Ba3AlP3 in Cmce by r2SCAN+rVV10 -> volume 30.2 Å³ per atom [expt.: volume = 30.23 Å³/atom (200 K, diffraction)]
AgYSrTe3 in Pnma by r2SCAN+rVV10 -> volume 31.1 Å³ per atom
GaSrGeH in P3m1 by r2SCAN -> volume 19.2 Å³ per atom
Zn2MgN2 in P-3m1 by r2SCAN -> volume 10.9 Å³ per atom
cubic VBaO3 by r2SCAN+U -> volume 12.2 Å³ per atom
GaBaTeO6 in P-31c by r2SCAN -> volume 15.0 Å³ per atom
IrGa2O6 in Pnnm by r2SCAN -> volume 10.7 Å³ per atom
BaSr2S3 in P-3m1 by r2SCAN+rVV10 -> volume 29.0 Å³ per atom
Tl3AsS3 in R3m by r2SCAN+rVV10 -> volume 26.4 Å³ per atom [expt.: volume = 26.41 Å³/atom (diffraction)]
Pa3P4 in I-43d by r2SCAN -> volume 20.4 Å³ per atom [expt.: volume = 20.00 Å³/atom (diffraction)]
cesium magnesium iodide (CsMgI3) in P63/mmc by r2SCAN+rVV10 -> volume 40.1 Å³ per atom
Co4SrO8 in C2/m by r2SCAN+U -> volume 12.3 Å³ per atom
TlNdS2 in R-3m by r2SCAN+rVV10 -> volume 27.6 Å³ per atom
olivine FePO4 in Pnma by r2SCAN+U -> volume 11.5 Å³ per atom [expt.: volume = 11.32 Å³/atom (diffraction)]
CdAg4Si2S7 in Cc by r2SCAN -> volume 21.8 Å³ per atom
SnHPO3 in Cc by r2SCAN+rVV10 -> volume 14.0 Å³ per atom [expt.: volume = 14.62 Å³/atom (295 K, diffraction)]
glycine sodium nitrate (Na(C2H5O2N)(NO3)) in Cc by r2SCAN -> volume 9.8 Å³ per atom [expt.: volume = 10.01 Å³/atom (293 K, diffraction)]
HgYb in Pm-3m by r2SCAN -> volume 25.3 Å³ per atom [expt.: volume = 26.05 Å³/atom (diffraction)]
Ca2NiTe4O10Cl2 in P-1 by r2SCAN+U -> volume 16.6 Å³ per atom
AgRh(SO4)2 in C2/m by r2SCAN -> volume 12.4 Å³ per atom
MnCaLi3N3 in R-3 by r2SCAN -> volume 10.8 Å³ per atom
P2TeO7 in P-1 by r2SCAN+rVV10 -> volume 13.0 Å³ per atom
Hf3C2N in P-3m1 by r2SCAN -> volume 12.2 Å³ per atom
argyrodite Li6O5PBr by r2SCAN -> volume 10.9 Å³ per atom